DFT results

trigonal tungsten molybdenum nitride WMo₅N₃ in P3m1, #156; GGA-PBEsol; DOS within ~0.2 eV of E_F 0.550 states/eV per atom
orthorhombic UO₂Br in Cmcm, #63, +0.8% [100] uniaxial strain; HSE06+D3(BJ); largest atomic spin magnetic moment 0.848 Bohr magnetons; strain energy E_s 1.618 meV atom⁻¹; longitudinal stress in uniaxial tension (+) or compression (−) 3.196 GPa
Ta5CoRu5Pt in Imm2; HSE; DOS within ~0.4 eV of E_F 0.480 states/eV per atom
tetragonal GaLuH₄F₂ in I4/mmm, #139; r²SCAN; mean atomic volume 14.4 Å³/atom
trigonal Sn₂GeSeTe₂ in P3m1, #156, biaxially strained by -2% in the (0001) plane; PET-MAD-S 1.6 (machine-learned potential); strain energy E_s 3.863 meV atom⁻¹; mean in-plane stress (negative in compression) -1.021 GPa
monoclinic C₅H₅Cl₃Ti in P2₁/m, #11; rVV10; mean atomic volume 13.9 Å³/atom; vs expt.: volume 14.71 Å³/atom (296 K, diffraction)
monoclinic Y-Ir-Ag-Al compound YIrAgAl₅ in C2/m, #12, -1% [010] uniaxial strain; HSE; calculated band-gap energy 0.00 eV
MnFeZrGe2 in I-4m2, at 6 GPa; LDA; total magnetic moment per atom 0.66 μB per atom
trigonal zirconium nitride Zr₆N in P-31m, #162, +1% [11-20] uniaxial strain; LDA; DOS within ~0.2 eV of E_F 0.938 states/eV per atom
FeNiCu2 in I-4m2, on the lattice of FePtCu2; HSE; total magnetic moment per atom 0.97 μB per atom
tetragonal Na₂CsPO₄ in I-42m, #121; r²SCAN (remark: doubtful); directionally averaged hole effective mass (harmonic mean) 2.067 m_e
trigonal barium vanadium oxide Ba₅V₅O₁₄ in P-3m1, #164, under 8 GPa; SCAN+rVV10; DOS within ~0.4 eV of E_F 0.258 states/eV per atom; degree of spin polarisation around E_F 94.27 %; largest atomic spin magnetic moment 1.964 Bohr magnetons
trigonal Sn₃V₂S₆Se₄ in P3m1, #156, +3% [11-20] uniaxial strain; SCAN+rVV10 (remark: doubtful: the cells may differ in a second way, such as a distortion that only some of them made, so their differences needn't come from the stated change); DOS within ~0.4 eV of E_F 0.237 states/eV per atom
tetragonal W-Mo-Cu-Co compound W₃MoCu₂Co₁₀ in P4/mmm, #123, under 5 GPa; r²SCAN; volume change -1.811 %
Fe9Al3O2 in P-3m1; PET-OMat-S (machine-learned potential); mean atomic volume 14.5 Å³/atom
trigonal Ca₂H₃Br in P-3m1, #164, +0.8% [0001] uniaxial strain; HSE; calculated band-gap energy 2.53 eV